Calculated properties

According to WC, tetragonal TeMoO6 [P4mm] has a V/N of 14.4 Å3/atom.
Measurements on CrBO3 (R-3c) find a volume of 8.59 Å³/atom (diffraction). At the DFT-r2SCAN level, CrBO3 [R-3c] shows a V/N of 8.7 Å3/atom.
According to rev-vdW-DF2, trigonal Ge2Ga2Te5 [P-3m1] (biaxially strained by -1.5% in the (0001) plane) has a V/N of 26.8 Å3/atom.
When ZnO (P63mc) is measured, the volume is 11.90 Å³/atom (293 K, diffraction). According to rev-vdW-DF2, wurtzite zinc(II) oxide has a V/N of 12.1 Å3/atom.